Simulation summary

According to r²SCAN, TlTi8Nb8Sb7O48 [P1] has a mean atomic volume of 12 Å^3/atom. According to r2SCAN+rVV10, Au2TiAl(311) [#225] has a specific surface energy of 1.6 J/m². At the HSE06+D3 level, Tl2TeO2F4 [#12] shows a net spin moment of 0.0 Bohr magnetons per atom. According to band alignment (HSE06, as a correction to r2SCAN+rVV10), HgCd2SeS2(100) [#36] has a CBM energy above the H⁺/H₂ level at pH 7 (HSE06) of -0.93 eV, a HSE06 driving force for water oxidation at pH 7 of 1.09 eV and a lesser of the H₂ and O₂ evolution margins in neutral water at the lowest-energy facet with the HSE06 hybrid functional of -0.93 eV. At the r2SCAN+rVV10 level, NiSb7As24Te48 [#1] shows a mean atomic volume of 31 Å^3/atom. At the r²SCAN level, a carbon interstitial defect in Sc3GeN2 [#194] shows a C binding energy (one added atom) of -2.01 eV, an excess volume of the cell with one added C atom over the pristine cell of 7.5 Å³ and a net cell magnetic moment change ΔM for one added C atom of 0.00 Bohr magnetons. At the r²SCAN level, the (02-21) surface of Li2CuGe2 [R-3m] shows a work function φ of 3.2 eV. Experiment gives MgZn3Te4 (alloy, F-43m) a band gap of 2.4 eV (UV-vis-NIR transmittance). According to r2SCAN+rVV10, MgZn3Te4 [#215] has a computed energy gap of 1.9 eV. At the r²SCAN level, Cu2SiSeS2(121) [#44] (remark: may be polar) shows a specific surface energy of 0.5 J/m². According to r2SCAN+rVV10, Li4GaF7 [P-1] has a bulk modulus of 53 GPa. According to HSE, BaZrTeO6 [P312] has a computed energy gap of 4.4 eV. According to r²SCAN, the (21-31) surface of BaPd5 [P6/mmm] has a specific surface energy of 1.3 J/m². At the HSE level, Zn2SnS4 [#121] shows a computed smallest valence-to-conduction band separation at the same k-point of 2.80 eV. At the r2SCAN+U level, Ba7CaTi20O36 [P1] shows a mean atomic volume of 12 Å^3/atom. In experiments on Li3BN2 (P42/mnm), the formation enthalpy is -534.5 kJ/mol (high-temperature oxide melt drop solution calorimetry). According to r²SCAN, lithium nitridoborate [#136] has a ΔEf of -1.0 eV/atom. When Tl3AsSe3 (R3m) is measured, the band gap is 1.3 eV. According to DD-r2SCANH with spin-orbit coupling, thallium arsenic selenide [#160] has a computed energy gap of 1.1 eV. At the r²SCAN level, cubic perovskite SrTaO3 [#221] shows a computed energy gap of 0.0 eV. According to r2SCAN+rVV10, YNiGa(201) [#62] (no spin) has a work function φ of 3.6 eV. At the r2SCAN, against HSE06's band edges level, a cobalt interstitial defect in zircon-type scandium orthophosphate [#141] shows a donor ionization energy of 1.47 eV, an acceptor CTL w.r.t. VBM of 5.49 eV and a distance of the deepest charge transition level from the closer band edge of 2.87 eV. According to the study of doping limits (r2SCAN+rVV10, against HSE06's band edges), BiCuPtS3 [P212121] has an n-type doping limit below the conduction band minimum of -0.15 eV. At the r²SCAN level, FeNi7 [#123] shows a maximum atomic magnetic moment μ_max of 3.12 Bohr magnetons, a saturation magnetisation μ_0M_s of 1.09 T, a magnitude of the spin polarisation P at the Fermi energy of 72 % and an energy of the lowest non-ferromagnetic order relative to the ferromagnetic state of 35 meV per magnetic atom. At the r²SCAN level, GdDy3Ni4 [#6] shows a root-mean-square Fermi speed ⟨v_F²⟩^(1/2) of 3.60 10⁵ m/s, a plasma frequency along the a axis of 2.80 eV, an intraband plasma frequency for b-axis polarisation of 3.76 eV and a plasma frequency for light polarized along c of 3.59 eV. According to r²SCAN, the (331) surface of HgZn3Se4 [P-43m] has a specific surface energy of 0.5 J/m². At the r2SCAN+U level, Li4Cr2Ti3V3O16(1-10) [#1] (on: cation) shows a NH3 adsorption energy (ΔE_ads) at a cationic metal or metalloid center of -1.13 eV.